compound	symmetry	case	functional	remark	calculated band gap E$_{g}$ [eV]	measured
Al3 As2 Bi1	#44	-	r2SCAN meta-GGA	-	0.99	-
O3 Sr2 Zn1	#62	ε$_{biax}$ = +1% in the (100) plane	HSE06 hybrid DFT	-	4.22	-
CdBr3	C2	-	PBEsol+SOC	-	2.15	-
InAsO4	I41/amd	-	MS2	-	2.18	-
Ag3 P2 Pt3 Y2	#42	-	HSE06 hybrid DFT	-	0.00	-
Ag1 Au1 Cu2	#10	-	HSE06 hybrid DFT	-	0.00	-
Ag2 In1 Zr1	#99	-	DFT (PBEsol)	-	0.00	-
La4S2TeSeH4	C2/m	-	DFT-LDA	-	1.73	-
Nb1 Si2	#63	(001)-plane biaxial strain: +2.4%, cell clamped out of plane	rVV10	-	0.00	unstrained Nb1 Si2 (P6222): band gap 0 eV (a metal, no gap)
Al6 As1 P5	#156	at p = 0.5 GPa	HSE03	-	1.79	-
rock-salt CaO	Fm-3m	-1% biaxial strain in the (111) plane	AM05	-	3.57	unstrained CaO (Fm-3m): band gap 6.9 eV (direct, from optical data)
MgZn3SSe3	Pmm2	-	DFT (PBEsol)	-	1.60	-
Ga2 Mo1 Ti3	#123	-	r2SCAN meta-GGA	-	0.00	-
In2 Os1 Ti1	#216	-	CAM-B3LYP	-	2.25	-
Be2 N3 Sb1 Si2	#5	-	HSE06 hybrid DFT	-	2.37	-
C2 Mn1 N2 S1 Se1	#8	-	vdW-DF2	not the ground state	0.89	-
C1 Mo2	#164	-	PBEsol+DMFT	-	0.00	MoC0.5 (alloy, β, hexagonal, P63/mmc): band gap 0 eV (a metal, no gap)
Zr$_{2}$CS MAX phase	#194	ε$_{biax}$ = -3% in the (10-10) plane	AM05	-	0.00	unstrained Zr2CS (211 MAX phase, hexagonal, P63/mmc): band gap 0 eV (metallic, no gap)
Ac1 O6 Sc1 Te1	#149	-	DFT-LDA	-	2.99	-
O6 Pb2 Ti1 Zr1	#6	-	DFT-LDA	-	2.74	-
Al1 In3 Se6	#146	-	HSE06 hybrid DFT	-	0.46	-
BeCd3O4	I-42m	-	HSE06 hybrid DFT	-	1.57	-
TiNbMoGe	P4mm	-	rev-vdW-DF2	-	0.00	-
In1 Sc1 Y1 Zn1	#216	-	MGGAC	-	0.00	-
Sr2SnPbSi	Pm	+1.2% biaxial strain in the (010) plane	optB88-vdW	-	0.00	-
Al4 As4 Cd1 Se1	#160	-	B3PW91	-	2.73	-
Ag2 Cs1 Fr1 Te2	#164	-	r²SCANh	-	1.40	-
C2 Ti3	#160	-	PBEsol+DMFT	-	0.00	-
La5YAu4In2	I4mm	on the lattice of La5YAu4Ag2	HSE06 hybrid DFT	-	0.00	-
As1 Cs1 K2 O4	#121	at p = 5 GPa	r²SCAN+D4	-	4.77	-
Br1 Cs1 F2 Sn1	#8	+0.75% axial strain in the [010] direction	DD-PBE0	-	5.10	-
Ba1 Si2	#191	ε$_{biax}$ = -3% in the (11-20) plane	M06-SX	-	0.00	unstrained Ba1 Si2 (phase not stated): band gap 1.3 eV (approximate value)